| Crystal | Space group | System | Method | Remark | Result |
|---|---|---|---|---|---|
| orthorhombic Ta₅Co | Cmmm | - | DFT (r2SCAN) | - | bulk modulus B 202 GPa |
| TiTa2B2 | P4/mbm | (201) surface | DFT (r2SCAN) | - | r2SCAN-calculated fluorine adsorption energy ΔE_F -2.546 eV |
| tetragonal Ba₁₆Zr₇VO₃₂ | P4/mmm | - | r²SCAN0 | - | E_form -3.4 eV atom⁻¹ |
| tetragonal Hf₃GeO₈ | I4̄2m | - | DFT (r2SCAN) | - | mass density 9.43 g/cm^3; E_hull (compound itself excluded from the hull) 12 meV atom⁻¹; cohesive energy E_c 7.11 eV atom⁻¹ |
| rhombohedral Ba₂CuO₂Br | R3̄m | - | hybrid DFT (HSE06) | - | computed minimum direct band gap 3.82 eV; computed band gap with SOC 3.80 eV |
| orthorhombic GdClF₂ | Cmcm | - | an estimate of Ce³⁺'s light (r²SCAN+U ΔSCF and a learned potential's force constants) | - | Ce(III) luminescence Stokes shift (est.) 0.33 eV; predicted full width at half maximum of each of the two Ce³⁺ emission sub-bands at room temperature 228 meV |
| tetragonal AgCuCdSiS₄ | I4̄ | - | r²SCAN+rVV10 | - | bulk modulus B 77 GPa |
| rhombohedral Ca₃SnTe₄ | R3̄m | neutral Sn vacancy, Sn-rich limit | DFT (r2SCAN) | - | E_f 1.2 eV |
| orthorhombic YMg₄Pd | Pmma | C at an interstitial site | DFT (r2SCAN) | - | binding energy (BE) of one additional C atom -0.59 eV; relaxation volume of one C interstitial 5.3 Å3; M_tot(host cell + one C atom) − M_tot(host cell) 0.00 μ_B |
| tetragonal Ti₅Te₄ | I4/m | - | DFT (r2SCAN) | - | bulk modulus B 41 GPa |
| orthorhombic Ti₆Co₅Cu | Immm | - | DFT (r2SCAN) | - | shear modulus 78 GPa; Young's modulus of elasticity 200 GPa |
| orthorhombic MnCoB₃(131) surface | Cmcm | - | DFT (r2SCAN) | - | E_ad (intact H₂O, r2SCAN) -0.54 eV |
| stannite CuZn₂GaSe₄(110) surface | I4̄2m | - | HSE06, as a correction to r²SCAN+rVV10 | - | ionization energy (HSE06) 5.87 eV; EA (HSE06) 4.02 eV |
| Hg8Se7S | F-43m | (100) surface | DFT (r2SCAN) | - | specific surface energy 0.1 J m-2 |
| orthorhombic HgZn₃S₄ | Pmn2₁ | - | DFT (r2SCAN) | - | bulk modulus B 73 GPa |
| monoclinic GaSi₃C₃N(001) surface | Pm | - | DFT (r2SCAN) | may be polar | specific surface energy 2.5 J m-2 |
| BaPd(NO2)4·H2O | P21/c | - | DFT (r2SCAN) | - | bulk modulus B 29 GPa |
| tetragonal AgCd₈Zn₇Sn₁₆Sb₃₂ | P4̄ | - | r²SCAN+rVV10 | - | E_form -0.1 eV atom⁻¹ |
| orthorhombic Sc₄TaN₅ | Immm | - | r²SCAN+rVV10 | - | magnetization M 0.0 μB per atom |
| cubic BiRhTe | P2₁3 | H at an interstitial site | a hydrogen-like model (on r²SCAN+rVV10's band mass) | a hydrogen-like estimate | deepest defect level measured from the nearest band edge 0.01 eV; E_C − E_D 0.01 eV |
| rhombohedral Sr₂Ir₃O₈(0001) surface | R3̄m | - | DFT (r2SCAN) | - | specific surface energy 0.8 J m-2 |
| As3Se4 | R-3m | (11-26) surface | r²SCAN+D4 | - | specific surface energy 0.1 J m-2 |
| PtSiSb | Pbca | - | G0W0@r²SCAN (with r²SCAN's spin-orbit coupling added) | - | computed direct bandgap E_g,dir (G0W0 with SOC) 0.53 eV; computed minimum direct gap minus fundamental gap from G0W0 with spin-orbit coupling 0.17 eV |
| rhombohedral BiAlO₃(0001) surface | - | - | DFT (r2SCAN) | - | specific surface energy 1.1 J m-2 |